formula, space group, system, functional, remark, highest Γ-point phonon frequency [cm^-1], experiment
GeSi3, R3m, at 1 GPa, PBEsol, without LO-TO splitting, 497, "Si0.75Ge0.25 (diamond-type random alloy, Fd-3m): highest zone-centre phonon 502 cm⁻¹ (film, 300 K, Raman scattering)"